First-principles data

MnP-type NiSi (Pnma) | HISS | density of states within about 0.2 eV of the Fermi level 0.167 states/eV per atom
β-Mg₂Si | r2SCAN | calculated smallest direct gap 2.492 eV; vs measured: smallest direct gap 2.17 eV (roughly, at 77 K, by reflectivity)